{"formula": "SnTaV2", "sg": "Cmcm", "case": "biaxially strained by -0.75% in the (001) plane", "xc": "PET-OMat-S (machine-learned potential)", "volume [Å³/atom]": 16.4}
{"formula": "AsNb", "sg": "I4_1md", "case": "biaxially strained by +2% in the (110) plane", "experiment": "AsNb (I41md): highest zone-centre phonon = 268 cm⁻¹ (at room temperature, by Raman spectroscopy, on a single crystal)", "xc": "DFT-LDA", "remark": "without LO-TO splitting", "highest zone-center phonon frequency [cm-1]": 278}
{"formula": "Bi2S3Sn2Te2", "sg": "Cm", "xc": "r2SCAN meta-GGA", "hole mass (harmonic mean over directions) [m_e]": 0.216, "highest zone-centre vibration of the computed cell [cm⁻¹]": 239.1}
{"formula": "Hg7S2Se2Te3", "sg": "R3m", "xc": "PET-OMat-S+D3(BJ) (machine-learned potential)", "lowest optical phonon at the zone centre (negative if imaginary) [cm⁻¹]": 11.49}
{"formula": "Hg3STe2", "sg": "P3m1", "xc": "PET-OMat-S (machine-learned potential)", "shear modulus (Hill average) [GPa]": 13.00, "Young's modulus (Hill average) [GPa]": 34.85, "elastic constant C11 [GPa]": 56.69, "elastic constant C12 [GPa]": 26.17, "elastic constant C13 [GPa]": 24.61, "elastic constant C33 [GPa]": 63.35}
{"formula": "AsIn5N2P2", "sg": "R3m", "xc": "MACE-MPA-0 (machine-learned potential)", "elastic constant C44 [GPa]": 23.46, "Poisson's ratio (Hill average)": 0.328, "Vickers hardness (empirical estimate) [GPa]": 4.162, "longitudinal speed of sound in a polycrystal [km/s]": 4.461, "transverse speed of sound in a polycrystal [km/s]": 2.256, "elastic Debye temperature [K]": 266.1}
{"formula": "Au2CaGa2Sc", "sg": "P-3m1", "case": "pressure: 8 GPa", "xc": "r2SCAN meta-GGA", "change in volume [%]": -8.758}
{"formula": "AsLa4PSb2", "sg": "P2/m", "case": "-1% strain applied along the [001] axis", "xc": "DFT (PBEsol)", "remark": "without LO-TO splitting", "highest zone-center phonon frequency [cm-1]": 209}
{"formula": "YScB4", "sg": "Immm", "xc": "MS2", "remark": "doubtful: it includes the strain energy of another functional's geometry", "formation energy [eV/atom]": -0.70}
{"formula": "CoO2Se2Sr2Zn", "sg": "P3m1", "case": "-1% strain applied along the [11-20] axis", "xc": "r2SCAN meta-GGA", "remark": "not the ground state", "net magnetic moment [μB/atom]": 0.38}
{"formula": "B4Nb2Ti", "sg": "Immm", "xc": "DFT (PBEsol)", "remark": "without LO-TO splitting", "highest zone-center phonon frequency [cm-1]": 864}
{"formula": "Ga4C3", "sg": "R-3m", "case": "+1.6% biaxial strain in the (0001) plane", "xc": "HSE06 hybrid DFT", "calculated band gap [eV]": 1.17}
{"formula": "FeMn3Rh2", "sg": "P4/mmm", "xc": "OFR2", "net magnetic moment [μB/atom]": 1.87}
{"formula": "quaternary Heusler CoMnNiSn", "case": "biaxially strained by +0.5% in the (001) plane", "xc": "PBEsol+DMFT", "largest lasting moment of a d shell in the paramagnet [μB]": 3.618, "largest instantaneous moment of a d shell [μB]": 3.753}
{"formula": "MgHgTe2", "sg": "P-4m2", "case": "-1% biaxial strain in the (001) plane", "xc": "HSE06 hybrid DFT", "lowest optical phonon at the zone centre (negative if imaginary) [cm⁻¹]": 33.74}
{"formula": "MnV3Zr2", "sg": "R-3m", "xc": "HISS", "lowest optical phonon at the zone centre (negative if imaginary) [cm⁻¹]": 180.3}
{"formula": "Ga2O5Zn2", "sg": "R3m", "xc": "DD-r²SCANH", "calculated band gap [eV]": 4.03}
{"formula": "AgBrF3Na3", "sg": "Pm-3m", "xc": "DFT (PBEsol)", "mean electron effective mass [m_e]": 0.45}
{"formula": "IrPdGe", "sg": "P-62m", "xc": "r2SCAN meta-GGA", "volume [Å³/atom]": 15.1}
{"formula": "CuHf4Zn", "sg": "P4/mmm", "xc": "vdW-DF-cx", "density of states within about 0.2 eV of the Fermi level [states/eV per atom]": 0.734}
{"formula": "AlB2InP4", "sg": "Pmm2", "case": "pressure: 10 GPa", "xc": "r2SCAN meta-GGA", "volume [Å³/atom]": 15.6}
{"formula": "In4Sr3", "sg": "Immm", "xc": "optB88-vdW", "calculated band gap [eV]": 0.00}
{"formula": "HfS5SeZr2", "sg": "P3m1", "xc": "rev-vdW-DF2", "formation energy [eV/atom]": -1.71}
{"formula": "GaIrS", "sg": "Pmn2_1", "xc": "DFT (PBEsol)", "hole mass (harmonic mean over directions) [m_e]": 0.303, "shear modulus (Hill average) [GPa]": 90.03, "Young's modulus (Hill average) [GPa]": 225.8, "Poisson's ratio (Hill average)": 0.254, "longitudinal speed of sound in a polycrystal [km/s]": 5.170}